First-principles data

Formula; Space group; Case; expt.; Theory; Remark; Result
SrRu2NbO6; No. 225; -; -; DFT (PBEsol); -; density of states within about 0.2 eV of the Fermi level 0.854 states/eV per atom
ordered W0.25Mo0.75Te2; No. 25; -; -; HSE06@PBE; -; calculated smallest direct gap 1.242 eV
ordered Sc0.5Ga0.5N; No. 166; -; -; PET-MAD-S 1.6 (machine-learned potential); -; volume 10.3 Å³/atom
SiWO5; No. 51; -; -; CHGNet 0.3.0 (machine-learned potential); -; volume 11.4 Å³/atom
ordered Zr0.75Ti0.25O2; No. 25; -; -; DFT (PBE); -; hole mass (harmonic mean over directions) 1.588 m_e
aluminum nitride; -; biaxial ε_∥ = +1.6%, (11-20) plane; AlN (F-43m): highest zone-centre phonon = 646 cm⁻¹ (film, infrared spectroscopic ellipsometry); PET-OMat-S (machine-learned potential); without LO-TO splitting; highest zone-center phonon frequency 689 cm-1
LMP; No. 112; -; -; PBE+U; -; calculated band gap 2.95 eV
Pt3SSe5; No. 156; biaxial ε_∥ = +3%, (0001) plane; -; PBE+D3(BJ); -; strain normal to the (0001) plane -3.921 %
Mo4SSe7; Pm; +3% biaxial strain in the (001) plane, other dimensions held; -; r²SCAN+D3(BJ); -; "hole mass (harmonic mean over directions) 0.784 m_e; energy relative to the unstrained cell 24.46 meV/atom; mean in-plane stress, positive in tension 6.332 GPa"
InB3O6; No. 5; using the BiB3O6 cell parameters; -; DFT (PBE); -; "mean distance to the nearest neighbour 1.461 Å; mean distance from the In site to its 6 nearest neighbours 2.353 Å"
RuNiCuAl; No. 99; [001] axis strained uniaxially by -1%; -; DFT (PBE); -; "density of states within about 0.2 eV of the Fermi level 0.980 states/eV per atom; mean Fermi velocity 2.607 10⁵ m/s"
NbMoS4; No. 187; -; -; DFT-LDA; -; volume 17.5 Å³/atom